DFT results

Crystal & Symmetry & experimental value & Functional & Remark & Result \\
\hline
ZnPSeS2 & C2/m & - & r²SCAN+rVV10 & - & gap slope with pressure 55.1 meV/GPa; calculated gap slope with log volume -1.44 eV; calculated least direct gap slope with log volume 1.14 eV; hydrostatic bulk modulus 26.1 GPa \\
AgIn2SbTe2 & I-4m2 & - & r²SCAN+rVV10 & - & gap slope with pressure 65.1 meV/GPa; calculated gap slope with log volume -2.91 eV; calculated least direct gap slope with log volume -2.91 eV; hydrostatic bulk modulus 44.7 GPa \\
AgVAsO6 & C2/c & - & r²SCAN & - & gap slope with pressure 5.2 meV/GPa; calculated gap slope with log volume -0.48 eV; calculated least direct gap slope with log volume -0.73 eV; log moment slope with log volume 0.41; hydrostatic bulk modulus 92.2 GPa \\
FrLi2P & Pmmn & - & r²SCAN+rVV10 & - & gap slope with pressure 133 meV/GPa; calculated gap slope with log volume -2.98 eV; calculated least direct gap slope with log volume -2.98 eV; hydrostatic bulk modulus 22.4 GPa \\
Ca2MgAsP & Cmc2_1 & - & r²SCAN & - & gap slope with pressure -17.1 meV/GPa; calculated gap slope with log volume 0.85 eV; calculated least direct gap slope with log volume 0.18 eV; hydrostatic bulk modulus 49.9 GPa \\
Ba7Pd(BO3)6 & R-3 & - & r²SCAN & - & gap slope with pressure 31.7 meV/GPa; calculated gap slope with log volume -2.18 eV; calculated least direct gap slope with log volume -2.17 eV; hydrostatic bulk modulus 68.6 GPa \\
Ca3Fe2O5Cl2 & I4/mmm & - & r²SCAN+U+rVV10 & - & gap slope with pressure -5.2 meV/GPa; calculated gap slope with log volume 0.39 eV; calculated least direct gap slope with log volume 0.23 eV; log moment slope with log volume 0.06; hydrostatic bulk modulus 74.7 GPa \\
Ni5P6TeO24 & R3 & - & r²SCAN+U & - & gap slope with pressure 9.0 meV/GPa; calculated gap slope with log volume -1.05 eV; calculated least direct gap slope with log volume -1.05 eV; log moment slope with log volume 0.58; hydrostatic bulk modulus 116 GPa \\
CaLaMgTaO6 & Pc & - & r²SCAN & - & gap slope with pressure 7.4 meV/GPa; calculated gap slope with log volume -1.14 eV; calculated least direct gap slope with log volume -0.53 eV; hydrostatic bulk modulus 153 GPa \\
CuCrO2 & R-3m & bulk modulus 156 GPa (3-layer polytype, powder, synchrotron XRD in diamond anvil cell) & r²SCAN+U & - & gap slope with pressure 5.0 meV/GPa; calculated gap slope with log volume -0.79 eV; calculated least direct gap slope with log volume -1.91 eV; log moment slope with log volume 0.25; hydrostatic bulk modulus 160 GPa \\
BaAs2F8 & C2/m & - & r²SCAN+rVV10 & - & gap slope with pressure -48.1 meV/GPa; calculated gap slope with log volume 1.55 eV; calculated least direct gap slope with log volume 1.58 eV; hydrostatic bulk modulus 32.1 GPa \\
C2H8N8O6Sr & C2/c & - & r²SCAN+rVV10 & - & gap slope with pressure -1.1 meV/GPa; calculated gap slope with log volume 0.04 eV; calculated least direct gap slope with log volume 0.34 eV; hydrostatic bulk modulus 33.2 GPa \\
Ba3Er2O5Cl2 & I4/mmm & - & r²SCAN & 4f levels left out & gap slope with pressure -19.5 meV/GPa; calculated gap slope with log volume 1.38 eV; calculated least direct gap slope with log volume 1.34 eV; hydrostatic bulk modulus 70.6 GPa \\
MgHgO2 & C2/c & - & r²SCAN & - & gap slope with pressure 19.1 meV/GPa; calculated gap slope with log volume -1.86 eV; calculated least direct gap slope with log volume -3.28 eV; hydrostatic bulk modulus 97.6 GPa \\
Na3OsO4(OH)2 & P21/m & - & r²SCAN & - & gap slope with pressure -12.0 meV/GPa; calculated gap slope with log volume 0.49 eV; calculated least direct gap slope with log volume 0.48 eV; log moment slope with log volume 0.12; hydrostatic bulk modulus 40.4 GPa \\
Ag3NbSe4 & P-43m & - & r²SCAN+rVV10 & - & gap slope with pressure -3.9 meV/GPa; calculated gap slope with log volume 0.10 eV; calculated least direct gap slope with log volume -0.13 eV; hydrostatic bulk modulus 24.5 GPa \\
CrPSe4 & C2/m & - & r²SCAN+rVV10 & - & gap slope with pressure -33.6 meV/GPa; calculated gap slope with log volume 0.82 eV; calculated least direct gap slope with log volume 0.82 eV; log moment slope with log volume 0.17; hydrostatic bulk modulus 24.5 GPa \\
CsCdAsS3 & P2_1/c & - & r²SCAN+rVV10 & - & gap slope with pressure -109 meV/GPa; calculated gap slope with log volume 1.90 eV; calculated least direct gap slope with log volume 0.91 eV; hydrostatic bulk modulus 17.4 GPa \\
Nd3CoAlS7 & P6_3 & - & r²SCAN & 4f levels left out; 4f moments left out & gap slope with pressure -48.9 meV/GPa; calculated gap slope with log volume 3.09 eV; calculated least direct gap slope with log volume 3.09 eV; log moment slope with log volume -0.01; hydrostatic bulk modulus 63.2 GPa \\
Fe2(CO3)3 & R3 & - & r²SCAN+U & - & gap slope with pressure 21.7 meV/GPa; calculated gap slope with log volume -1.26 eV; calculated least direct gap slope with log volume -1.27 eV; log moment slope with log volume 0.04; hydrostatic bulk modulus 58.0 GPa \\
monoclinic As2Se3 & P21/c & As2Se3 (amorphous): pressure slope of the gap -76 meV/GPa (298 K, optical gap, hydrostatic), bulk modulus 14 GPa (adiabatic) & r²SCAN+rVV10 & - & gap slope with pressure -171 meV/GPa; calculated gap slope with log volume 2.80 eV; calculated least direct gap slope with log volume 2.81 eV; hydrostatic bulk modulus 16.3 GPa \\
C8H20NiO8 & P-1 & - & r²SCAN+rVV10 & - & gap slope with pressure 23.3 meV/GPa; calculated gap slope with log volume -0.41 eV; calculated least direct gap slope with log volume -0.35 eV; log moment slope with log volume -0.01; hydrostatic bulk modulus 17.8 GPa \\
Nd4FeOS6 & P63mc & - & r²SCAN & 4f levels left out; 4f moments left out & gap slope with pressure -30.4 meV/GPa; calculated gap slope with log volume 2.44 eV; calculated least direct gap slope with log volume 1.92 eV; log moment slope with log volume -0.03; hydrostatic bulk modulus 80.2 GPa \\
CoAlF5 & C2/m & - & r²SCAN+U & - & gap slope with pressure -10.8 meV/GPa; calculated gap slope with log volume 1.21 eV; calculated least direct gap slope with log volume 1.17 eV; log moment slope with log volume 0.03; hydrostatic bulk modulus 112 GPa \\
Ba2MnZrO6 & Fm-3m & - & r²SCAN+U & - & gap slope with pressure 46.7 meV/GPa; calculated gap slope with log volume -7.94 eV; calculated least direct gap slope with log volume -7.94 eV; log moment slope with log volume 0.60; hydrostatic bulk modulus 170 GPa \\
C10H8ClN3O2Zn & P-1 & - & r²SCAN+rVV10 & - & gap slope with pressure -88.4 meV/GPa; calculated gap slope with log volume 1.29 eV; calculated least direct gap slope with log volume 1.31 eV; hydrostatic bulk modulus 14.6 GPa \\
NbSeI3 & C2/c & - & r²SCAN+rVV10 & - & gap slope with pressure -43.5 meV/GPa; calculated gap slope with log volume 0.69 eV; calculated least direct gap slope with log volume 1.02 eV; hydrostatic bulk modulus 15.8 GPa \\
TlBi2Cl7 & P-1 & - & r²SCAN+rVV10 & - & gap slope with pressure -48.9 meV/GPa; calculated gap slope with log volume 0.97 eV; calculated least direct gap slope with log volume 1.56 eV; hydrostatic bulk modulus 19.9 GPa \\
Be4TeO7 & F-43m & - & r²SCAN & - & gap slope with pressure 42.3 meV/GPa; calculated gap slope with log volume -8.53 eV; calculated least direct gap slope with log volume -8.53 eV; hydrostatic bulk modulus 201 GPa \\
Ag2B2SeS3 & C2 & - & r²SCAN & - & gap slope with pressure -35.6 meV/GPa; calculated gap slope with log volume 3.11 eV; calculated least direct gap slope with log volume 3.05 eV; hydrostatic bulk modulus 87.3 GPa \\
C28H34 & P-1 & - & r²SCAN+rVV10 & - & gap slope with pressure -45.2 meV/GPa; calculated gap slope with log volume 0.47 eV; calculated least direct gap slope with log volume 0.29 eV; hydrostatic bulk modulus 10.4 GPa \\
Y2AlF9 & P-3m1 & - & r²SCAN & - & gap slope with pressure 32.0 meV/GPa; calculated gap slope with log volume -2.91 eV; calculated least direct gap slope with log volume -3.69 eV; hydrostatic bulk modulus 91.0 GPa \\